Simulation summary

Formula & Space group & Functional & Remark & Atomic volume [Å³ per atom] & experiment \\
\hline
BaCu$_2$O$_2$ & No. 141 & rigid-ion Morse (force field) & doubtful: it relaxed to a cell whose proportions differ from the given one's by over 8% & 16.0 & volume 16.48 Å³/atom (diffraction) \\
potassium tetrachloroplumbate(II) & No. 12 & DFT-PBEsol & - & 30.7 & - \\